First-principles data

InPbS (space group R-3m) by rev-vdW-DF2 → cell volume per atom 29 A^3/atom
gamma-silicon nitride by GGA-PBEsol → cell volume per atom 8 A^3/atom [observed: Si3N4 (P63/m): volume 10.39 Å³/atom (150 K, diffraction)]
AlN (aluminum nitride) by MACE-MPA-0+D3(BJ) (machine-learned potential) → cell volume per atom 10 A^3/atom [observed: volume 10.43 Å³/atom (diffraction)]
hexagonal Cr2PAs (space group P-6m2), under 3 GPa pressure by GGA-PBE → cell volume per atom 15 A^3/atom
orthorhombic CoFePt2Ni4 (space group Pmmm) by EAM (force field) → cell volume per atom 12 A^3/atom
monoclinic CSi5 (space group C2/m) by GGA-PBEsol → cell volume per atom 16 A^3/atom
orthorhombic Ga2SbAs (space group Pmm2), biaxial ε_∥ = +1%, (001) plane by GGA-PBE → cell volume per atom 27 A^3/atom
tetragonal Cu3Al (space group P4/mmm), [001] axis strained uniaxially by -1.5% by GGA-PBE → cell volume per atom 13 A^3/atom
hexagonal In3V3N8 (space group P-6) by GGA-PBE → cell volume per atom 15 A^3/atom
monoclinic Cu2InAlO4 (space group C2/m) by MACE-MPA-0 (machine-learned potential) → cell volume per atom 12 A^3/atom
21R-SiC (space group R3m) by GGA-PBE → cell volume per atom 11 A^3/atom [observed: SiC (P3m1): volume 10.33 Å³/atom (diffraction)]
trigonal MgZn3O4 (space group P3m1), biaxial ε_∥ = -2.4%, (0001) plane by PET-OMat-S+D3(BJ) (machine-learned potential) → cell volume per atom 12 A^3/atom
trigonal Co2ZrSi6 (space group P-3m1) by revPBE → cell volume per atom 15 A^3/atom
wurtzite InAs (space group P63mc) by PET-OMAD-S (machine-learned potential) → cell volume per atom 28 A^3/atom [observed: InAs (F-43m): volume 27.79 Å³/atom (diffraction)]
monoclinic Zr2CoCu (space group Pm) by GGA-PBEsol → cell volume per atom 16 A^3/atom
hexagonal Mn3NiSiO7 (space group P63) by PBE+U → cell volume per atom 11 A^3/atom